DFT results

Sc2Cu2In (P4/mbm)
functional: DFT-PBEsol
density of states within about 0.2 eV of the Fermi level: 0.680 states/eV per atom

ordered In<sub>0.5</sub>Ga<sub>0.5</sub>Se (P4/mmm, no. 123)
functional: revTPSS
density of states within about 0.2 eV of the Fermi level: 0.395 states/eV per atom
mean Fermi velocity: 7.984 10⁵ m/s

ordered TaTe<sub>1.75</sub>S<sub>0.25</sub> (Pm, no. 6)
functional: r²SCAN+D3(BJ)
density of states within about 0.4 eV of the Fermi level: 0.497 states/eV per atom

AsSe (P21/c), at 2 GPa
functional: r²SCAN+D3(BJ)
hole mass (harmonic mean over directions): 0.670 m_e

Ta3Mo5 (P4/mmm)
functional: hybrid DFT (HSE06)
volume: 16.2 Å³/atom

Ag<sub>2</sub>GeS<sub>2</sub>Te (Cmc2<sub>1</sub>, no. 36)
functional: MS0
remark: doubtful: it includes the strain energy of another functional's geometry
formation energy: -0.16 eV/atom

Rb<sub>3</sub>FeH<sub>6</sub> (Fm-3m, no. 225)
functional: DFT-PBEsol
longitudinal speed of sound in a polycrystal: 3.481 km/s

InCuO (Cmme, no. 67)
functional: PBEsol+D3(BJ)
remark: doubtful: it includes the strain energy of another functional's geometry
formation energy: -0.37 eV/atom

NbMo<sub>3</sub>CN<sub>3</sub> (P3m1, no. 156)
functional: DFT-PBEsol
density of states within about 0.2 eV of the Fermi level: 0.334 states/eV per atom

TaCo2 (Fd-3m), +1.5% biaxial strain in the (001) plane
functional: DFT (r2SCAN)
remark: doubtful
volume: 13.0 Å³/atom
observed: unstrained TaCo2 (Fd-3m): volume 12.59 Å³/atom (diffraction)

Al<sub>6</sub>Si<sub>5</sub> (R-3c, no. 167), uniaxial [0001] strain of +2%, laterally clamped
functional: hybrid DFT (HSE06)
mean electron effective mass: 0.23 m_e

HfZr3STe7 (P3m1), at 3 GPa
functional: HSE06+D3(BJ)
computed band gap: 0.00 eV

In2Ga3Al2P7 (R3m)
functional: optB88-vdW
computed band gap: 1.12 eV

Cr<sub>2</sub>Zn<sub>2</sub>CoNi (Amm2, no. 38)
functional: DFT (r2SCAN)
density: 8.434 g/cm³
mean distance to the nearest neighbour: 2.370 Å
lattice constant a: 3.730 Å
lattice constant b: 3.806 Å
lattice constant c: 9.773 Å
mean distance from the Zn site to its 12 nearest neighbours: 2.598 Å

γ-selenium(IV) oxide, biaxially strained by -3% in the (001) plane
functional: rev-vdW-DF2
volume: 13.9 Å³/atom
observed: unstrained SeO2 (P42/mbc): volume 14.58 Å³/atom (139 K, diffraction)

AlBN<sub>2</sub> (P-4m2, no. 115)
functional: GW (G0W0@PBE)
computed band gap: 4.05 eV

gold trichloride (P2<sub>1</sub>/c, no. 14), P = 8 GPa
functional: TM
mean electron effective mass: 1.42 m_e

CoCu2Ni2 (I4mm)
functional: hybrid DFT (HSE06)
remark: doubtful: it includes the strain energy of another functional's geometry
formation energy: 0.08 eV/atom

Ag<sub>2</sub>TeBr<sub>6</sub> (R-3, no. 148), R-3 ordering, 67% unlike pairs
functional: r²SCAN+D3(BJ)
volume: 29.2 Å³/atom

CaTiPb<sub>2</sub>O<sub>6</sub> (P4mm, no. 99), biaxially strained by -0.75% in the (001) plane
functional: PET-OMat-S (machine-learned potential)
volume: 15.0 Å³/atom

CdInAsTe (R3m)
functional: DFT (LDA)
formation energy: -0.21 eV/atom

Cu2CdSnTe4 (I-42m)
functional: B3PW91
computed band gap: 0.93 eV

ordered Zr<sub>0.5</sub>Ti<sub>0.5</sub>S<sub>0.5</sub>Se<sub>1.5</sub> (Pm, no. 6), uniaxially strained by +0.5% along [001]
functional: HSE12s
computed band gap: 0.56 eV

MgSe (P63/mmc)
functional: rev-vdW-DF2
shear modulus (Hill average): 16.31 GPa
Young's modulus (Hill average): 44.16 GPa
Poisson's ratio (Hill average): 0.354

FrKLaAgCl<sub>6</sub> (F-43m, no. 216)
functional: WC
computed band gap: 3.39 eV

ordered Ba<sub>0.5</sub>Ca<sub>0.5</sub>Mg<sub>2</sub>As<sub>2</sub> (Cmme, no. 67)
functional: DFT (r2SCAN)
formation energy: -1.01 eV/atom

ordered Ba<sub>0.5</sub>Sr<sub>0.5</sub>Co<sub>2</sub>P<sub>4</sub> (P4/mmm, no. 123), biaxially strained by +3% in the (001) plane
functional: DFT-PBEsol
remark: doubtful
energy relative to the unstrained cell: 19.24 meV/atom

Mg<sub>3</sub>Pt<sub>2</sub>Sn<sub>2</sub> (R-3m, no. 166)
functional: hybrid DFT (HSE06)
formation energy: -0.65 eV/atom

CaCuO<sub>2</sub> (Cmmm, no. 65)
functional: DFT (r2SCAN)
density of states within about 0.2 eV of the Fermi level: 0.273 states/eV per atom

MnFe<sub>2</sub>Al<sub>3</sub> (Cmmm, no. 65), P = 8 GPa
functional: OFR2
density of states within about 0.2 eV of the Fermi level: 0.624 states/eV per atom
spin polarisation near the Fermi level: -55.06 %
largest spin moment on one atom: 2.435 μB

NiNb<sub>2</sub>S<sub>4</sub>Se<sub>2</sub> (C2/m, no. 12), +1.2% [001]/[010] shear strain
functional: r²SCAN+rVV10
density of states within about 0.2 eV of the Fermi level: 0.174 states/eV per atom

ordered Sc<sub>2</sub>SnTe<sub>0.25</sub>Se<sub>0.75</sub> (R-3m, no. 166)
functional: B1WC
volume: 22.6 Å³/atom